Simulation summary

## InGaO2 in R-3m
GGA-PBEsol results
lowest optical phonon at the zone centre (negative if imaginary): 59.41 cm⁻¹

## C in Fd-3m, +1.6% uniaxial strain along [001], other dimensions held
GFN1-xTB (tight binding) results
remark: without LO-TO splitting
highest zone-center phonon frequency: 1300 cm⁻¹
experiment: unstrained C (diamond, Fd-3m): highest zone-centre phonon 1332 cm⁻¹ (single crystal, T2g, Raman)

## MgAl2O4 spinel in Fd-3m, -1% uniaxial strain along [001]
GGA-PBEsol results
remark: without LO-TO splitting
highest zone-center phonon frequency: 748 cm⁻¹
experiment: unstrained MgAl2O4 (cubic spinel, Fd-3m): highest zone-centre phonon 768 cm⁻¹ (single crystal, confocal Raman)

## WSi3C4 in #156
GGA-PBE results
formation energy: 0.03 eV per atom

## omega-phase Ti
GGA-PBEsol results
remark: without LO-TO splitting
highest zone-center phonon frequency: 224 cm⁻¹

## InBNP in #160
PET-OMAD-S (machine-learned potential) results
elastic constant C44: 42.89 GPa
Poisson's ratio (Hill average): 0.288
longitudinal speed of sound in a polycrystal: 6.484 km/s
transverse speed of sound in a polycrystal: 3.537 km/s
elastic Debye temperature: 490.4 K

## ZnCdS2 in #115
GGA-PBEsol results
bulk modulus: 70 GPa

## NiIn2 in #140
MACE-MPA-0 (machine-learned potential) results
volume: 18.9 Å³ per atom

## δ-Al3Ni2
GGA-PBEsol results
density of states within about 0.2 eV of the Fermi level: 0.260 states/eV per atom
Drude plasma energy (mean over directions): 5.402 eV
Drude plasma energy (in the basal plane): 5.777 eV
Drude plasma energy (along c): 4.559 eV
resistivity times mean free path, ρλ (mean over directions): 13.28 10⁻¹⁶ Ω m²
resistivity times mean free path, ρλ (in the basal plane): 11.67 10⁻¹⁶ Ω m²

## CsCl-type ScRu
r²SCAN results
remark: without LO-TO splitting
highest zone-center phonon frequency: 213 cm⁻¹

## BaAlGeH in #156
PET-OMAD-S (machine-learned potential) results
volume: 20.8 Å³ per atom
experiment: volume 21.32 Å³/atom (300 K, diffraction)

## Ga2AlP2Sb in #119
GGA-PBEsol results
elastic constant C13: 52.66 GPa
elastic constant C33: 107.0 GPa
elastic constant C44: 50.09 GPa
Poisson's ratio (Hill average): 0.261
Vickers hardness (empirical estimate): 6.188 GPa
longitudinal speed of sound in a polycrystal: 5.461 km/s